Simulation summary

1. LiMgH3 (R3c): r²SCAN+D3(BJ) lowest optical phonon at the zone centre (negative if imaginary) 210.4 cm⁻¹, mean electronic relative permittivity 3.629, long-wavelength refractive index (mean over directions) 1.905, birefringence (extraordinary less ordinary index) 0.011
2. GeTi₂ (P4/nmm): PET-MAD-S 1.6 (machine-learned potential) volume 16 Å³ per atom
3. AlBr₆Lu (C2): r²SCAN+D3(BJ) (remark: doubtful) mean electron effective mass 0.77 electron masses
4. KLaRbSbSe₄ (P2/m): r²SCAN50 calculated band gap 3.7 eV
5. InO₃Sc (R3c): SOGGA formation energy -2.6 eV per atom
6. ordered WSi₀.₅Ge₀.₅ (Cmmm): r²SCAN-L formation energy 0.5 eV per atom
7. Be₄CdSSe₄ (Imm2): r2SCAN transverse speed of sound in a polycrystal 3.151 km/s, elastic Debye temperature 393.4 K
8. CaNRh (P4/mmm): RPA@r²SCAN formation energy -0.6 eV per atom
9. Al₄Sc₃Si₄Y (Cm): r2SCAN lowest optical phonon at the zone centre (negative if imaginary) 146.4 cm⁻¹
10. MgTiZnGa (Pmmm): rVV10 density of states within about 0.2 eV of the Fermi level 0.488 states/eV per atom, mean Fermi velocity 4.162 10⁵ m/s
11. hexagonal tungsten disilicide, -0.5% uniaxial strain along [1-100]: MACE-MPA-0 (machine-learned potential) lowest optical phonon at the zone centre (negative if imaginary) 122.1 cm⁻¹
12. rubidium hexachlorozirconate (P3̄m1): PBEsol (remark: without LO-TO splitting) highest zone-center phonon frequency 323 cm⁻¹
13. HfPtSSe₃ (P3m1): rVV10 shear modulus (Hill average) 24.09 GPa, Young's modulus (Hill average) 60.24 GPa, elastic constant C11 129.1 GPa, elastic constant C12 34.30 GPa, elastic constant C13 17.50 GPa
14. digallium triselenide (Cmc2₁): LDA volume 23 Å³ per atom [experiment: Ga2Se3 (Cc): volume = 24.56 Å³/atom (diffraction)]
15. ordered Co₂NiAl₀.₅In₂.₅ (I4/mmm): r2SCAN density of states within about 0.4 eV of the Fermi level 0.588 states/eV per atom, highest zone-centre vibration of the computed cell 287.9 cm⁻¹
16. Sn3Ge6Si (R3m): r2SCAN (remark: without LO-TO splitting) highest zone-center phonon frequency 380 cm⁻¹
17. HfSSe₅Sn₂ (P3m1): rVV10 formation energy -0.7 eV per atom
18. AgNi₇ (P4/mmm), on the lattice of AgCu7: PBEsol lowest optical phonon at the zone centre (negative if imaginary) 68.65 cm⁻¹
19. AlRu₃ (Fm3̄m), on the lattice of Fe3Al: MACE-MPA-0 (machine-learned potential) (remark: without LO-TO splitting) highest zone-center phonon frequency 368 cm⁻¹
20. HgMg5S4Te2 (R3): PBEsol bulk modulus 46 GPa
21. Ca₂IInO₆ (R3): PBEsol calculated band gap 1.0 eV
22. NbPt₂Zn (P4/mmm): PET-OMAD-S (machine-learned potential) volume 15 Å³ per atom
23. ordered Hf₀.₅Zr₀.₅CoAs (P4̄m2): PBEsol+U hole mass (harmonic mean over directions) 1.198 m_e, shear modulus (Hill average) 92.73 GPa, Young's modulus (Hill average) 236.3 GPa, elastic constant C11 295.8 GPa, elastic constant C12 122.0 GPa
24. FeMn₂Pb (F4̄3m): r²SCAN+rVV10 (remark: not the ground state) volume 16 Å³ per atom
25. Ba₂Bi₂Cd (Cmc2₁): r2SCAN mean electron effective mass 0.07 electron masses
26. AsTi₆Zn₂ (P6̄2m): r2SCAN density 5.605 g/cm³, mean distance to the nearest neighbour 2.636 Å, lattice constant a 7.153 Å, lattice constant c 3.296 Å, mean distance from the Zn site to its 9 nearest neighbours 2.713 Å
27. Sc3NiCu2 (Cmmm): HSE06 (remark: without LO-TO splitting) highest zone-center phonon frequency 243 cm⁻¹
28. Au₆HfPd₂Sc₃ (I4mm): vdW-DF-cx (remark: doubtful: it includes the strain energy of another functional's geometry) energy of mixing from Sc2PdAu3 and Hf2PdAu3 in the P4mm structure -0.883 meV/atom
29. anti-ThCr2Si2-type BiLa₂O₂: r2SCAN volume 24 Å³ per atom
30. InAl3AsSb3 (R3m), on the lattice of GaAl3AsSb3: PBEsol (remark: without LO-TO splitting) highest zone-center phonon frequency 365 cm⁻¹
31. potassium niobium oxide (R3̄): SCAN+rVV10 calculated smallest direct gap 4.527 eV
32. CaHgF4 (P4/mmm): HSE06 formation energy -2.8 eV per atom